Simulation summary

formula	symmetry	case	method	remark	result	measured
CS2	Pnma	at 1 GPa	r2SCAN+D3(BJ)	without LO-TO splitting	highest zone-center phonon 1570 cm-1	CS2 (Cmce) at ambient pressure: highest zone-centre phonon 1530 cm⁻¹ (ATR infrared)
C₄H₆N₆O₃	C2/c, monoclinic	+2.4% (001) biaxial strain	rVV10	-	computed smallest direct gap 2.183 eV	-